According to PBE, SmPO₄ (samarium orthophosphate) (#14) has a volume of 12.2 Å³/atom. When SmPO4 (P21/c) is measured, the volume is 11.85 Å³/atom (diffraction). At the LAK level, FeTe2O5Br (P21/c) shows a volume of 17.7 Å³/atom. Measurements on it find a volume of 16.67 Å³/atom (291 K, diffraction). According to revPBE+D3, UB₄ (uranium tetraboride) (#127) has a volume of 9.4 Å³/atom. Experiment gives it a volume of 9.97 Å³/atom (diffraction). At the PBEsol level, monoclinic lithium metaborate shows a volume of 9.3 Å³/atom. Experimentally, LiBO2 (P21/c) has a volume of 9.26 Å³/atom (diffraction). At the r2SCAN level, beta-gallium monosulfide (#194) shows a volume of 22.5 Å³/atom. Measurements on it find a volume of 21.57 Å³/atom (diffraction). According to PBE+D3, Cd₆Yb (#197) has a volume of 22.2 Å³/atom. Experiment gives Cd6Yb (I23) a volume of 22.76 Å³/atom (diffraction). According to B3LYP, KB₃O₅ (potassium triborate) (#14) has a volume of 12.6 Å³/atom. According to r2SCAN, reedmergnerite (NaSi₃BO₈) has a volume of 11.3 Å³/atom. Measurements on it find a volume of 11.33 Å³/atom (diffraction). According to r2SCAN0, MnP-type platinum monogermanide (#62) has a volume of 16.0 Å³/atom. Experimentally, PtGe (Pnma) has a volume of 16.08 Å³/atom (diffraction). At the PBE+D3 level, NdTe₂ (neodymium ditelluride) (#129) shows a volume of 29.8 Å³/atom. In experiments on it, the volume is 29.30 Å³/atom (diffraction). At the HSE06 level, CaIrO₃ (calcium iridate) (#63) shows a volume of 11.3 Å³/atom. As measured, it has a volume of 11.31 Å³/atom (293 K, diffraction). According to B3LYP, Ir₂Ho (#227) has a volume of 18.2 Å³/atom. In the lab, it shows a volume of 17.51 Å³/atom (diffraction). At the r2SCAN0 level, HgBaSe₂ (#26) shows a volume of 31.6 Å³/atom. In the lab, it shows a volume of 30.76 Å³/atom (153 K, diffraction). According to PBE+D3, Sn₂RbBr₅ (#140) has a volume of 31.8 Å³/atom. At the HSE06 level, Mo₅Ge₃ (#193) shows a volume of 15.1 Å³/atom. At the RPBE level, alpha-trimagnesium diantimonide shows a volume of 27.4 Å³/atom. Experimentally, it has a volume of 26.18 Å³/atom (diffraction). According to optB88-vdW, MgNi3C (Pm-3m) has a volume of 11.1 Å³/atom. According to HSEsol, Fe3C-type Pd₃Si has a volume of 14.1 Å³/atom. At the LDA level, chalcopyrite copper aluminium diselenide shows a volume of 20.6 Å³/atom. As measured, it has a volume of 21.54 Å³/atom (diffraction). At the r2SCAN level, CsOs2O6 (Fd-3m) shows a volume of 14.6 Å³/atom. According to MS2, Y5Si3 (P63/mcm) has a volume of 24.5 Å³/atom. At the SCAN level, InI (Cmcm) shows a volume of 37.9 Å³/atom. In experiments on it, the volume is 37.35 Å³/atom (diffraction). According to HSE06+D3, Ba2V2Te2O11 (P21/m) has a volume of 15.7 Å³/atom. Experimentally, it has a volume of 16.18 Å³/atom (293 K, diffraction). At the revTPSS level, A15 GaMo₃ (#223) shows a volume of 14.9 Å³/atom. Measurements on GaMo3 (Pm-3n) find a volume of 15.06 Å³/atom (40 K, diffraction).